DFT results

Q: What does GGA-PBE give for the (11-20) Ti4SiPd surface (P-6m2, no. 187) (9.0 Å film)?
A: The work function is 4.1 eV.

Q: What does r2SCAN meta-GGA give for the (110) VPtNi surface (Pmmm, no. 47) (6.4 Å film)?
A: The work function is 5.1 eV.

Q: What does GGA-PBEsol give for the (110) RuNiAl2 surface (P4/mmm, no. 123) (4.2 Å film)?
A: The work function is 4.8 eV.

Q: What does GGA-PBE give for the (100) TiNbO4 surface (I-4m2, no. 119) (7.9 Å film)?
A: The work function is 3.8 eV.

Q: What does GGA-PBE give for the (100) AgAl5 surface (C2/m, no. 12) (7.1 Å film)?
A: The work function is 4.0 eV.

Task: estimate the GGA-PBEsol result for the (001) surface of CaBi2 (Cmcm) (6.8 Å film).
Answer: work function 3.9 eV

Task: estimate the r2SCAN meta-GGA result for the (001) RuRh surface (C2/m, no. 12) (4.1 Å film).
Answer: work function 5.0 eV

Q: What does GGA-PBEsol give for the (110) MnCoNi2 surface (F-43m, no. 216) (5.9 Å film)?
A: The work function is 4.9 eV.

Q: What does GGA-PBE give for a (11-20) surface slab of HgIn (about 7 Å thick, with Ag for the outermost Hg)?
A: The work function is 4.0 eV.

Q: What does PBE+D3(BJ) give for an atomically thin sheet of ZrTe2 (zirconium ditelluride) (P-3m1, no. 164) (2 layers)?
A: The work function is 4.9 eV.

Q: What does MS2 give for the (0001) face of TaGe2 (tantalum digermanide) (P6_222, no. 180) (11.2 Å film)?
A: The work function is 4.4 eV.

Task: estimate the PBE+D3(BJ) result for an atomically thin sheet of Zr3TaTe8 (P2/m, no. 10) (2 layers).
Answer: work function 4.7 eV

Task: estimate the GGA-PBEsol result for a (100) surface slab of TaAl3 (tantalum trialuminide) (about 8 Å thick, with Ga for the outermost Al).
Answer: work function 4.3 eV

Q: What does revPBE give for the (100) surface of LaFeSi (P4/nmm) (8.1 Å film) (remark: doubtful)?
A: The work function is 3.1 eV.
When LaFeSi (P4/nmm) is measured, the work function is 3.2 eV (powder).

Task: estimate the DFT-LDA result for the (11-20) Ag2In surface (R3m, no. 160) (6.1 Å film).
Answer: work function 4.4 eV

Q: What does GGA-PBEsol give for the (11-20) TaNbCN surface (R-3m, no. 166) (6.3 Å film)?
A: The work function is 3.9 eV.

Q: What does r2SCAN+D4 give for the (100) SrAl4 surface (I4/mmm, no. 139) (11.0 Å film)?
A: The work function is 3.7 eV.
Experimentally, SrAl4 (body-centred tetragonal, I4/mmm) has a work function of 3.05 eV (film, (001) face, UPS secondary electron cutoff).

Q: What does GGA-PBEsol give for the (010) Hf4ZrN5 surface (Immm, no. 71) (9.1 Å film)?
A: The work function is 2.2 eV.

Q: What does DFT-LDA give for the (110) TiNi2Al surface (Fm-3m, no. 225) (8.3 Å film)?
A: The work function is 4.5 eV.

Task: estimate the AM05 result for the (001) surface of Hf3C2N (I4/mmm) (6.9 Å film).
Answer: work function 3.2 eV

Q: What does optB86b-vdW give for the (11-20) bismuth-I surface (13.6 Å film)?
A: The work function is 4.2 eV.
In experiments on Bi (R-3m), the work function is 4.17 eV (contact potential).

Q: What does GGA-PBEsol give for the (100) MoMn surface (Cmmm, no. 65) (10.9 Å film)?
A: The work function is 3.4 eV.

Q: What does r2SCAN+SOC give for the (110) TiNbSi4 surface (F222, no. 22) (8.3 Å film)?
A: The work function is 4.2 eV.

Q: What does GGA-PBE give for the (10-10) surface of HfN (P63/mmc) (10.8 Å film)?
A: The work function is 3.8 eV.
Experimentally, HfN (Fm-3m) has a work function of 3.7 eV.